How well do first-principles methods describe Sb4Te3 (R-3m)?

Volume
- lab: 31.50 Å³/atom (293 K, diffraction)
- calculated, SevenNet-l3i5+D3(BJ) (machine-learned potential): 31.04 Å³/atom
- calculated, optB86b-vdW: 32.09 Å³/atom
- calculated, DFT-LDA: 30.3 Å³/atom
- calculated, SCAN+rVV10: 31.25 Å³/atom
- calculated, r2SCAN+D3(BJ): 32.04 Å³/atom
- calculated, optPBE-vdW: 33.86 Å³/atom
- calculated, r2SCAN+D4: 32.41 Å³/atom
- calculated, rev-vdW-DF2: 32.22 Å³/atom
- calculated, r2SCAN+rVV10: 32.18 Å³/atom

Lattice constant a
- lab: 4.275 Å (293 K, diffraction)
- calculated, r2SCAN+rVV10: 4.301 Å
- calculated, rVV10: 4.405 Å
- calculated, r2SCAN+D3(BJ): 4.3 Å

Lattice constant c
- lab: 83.564 Å (293 K, diffraction)
- calculated, r2SCAN+rVV10: 84.54 Å
- calculated, r2SCAN+D3(BJ): 84.05 Å
- calculated, rVV10: 84.54 Å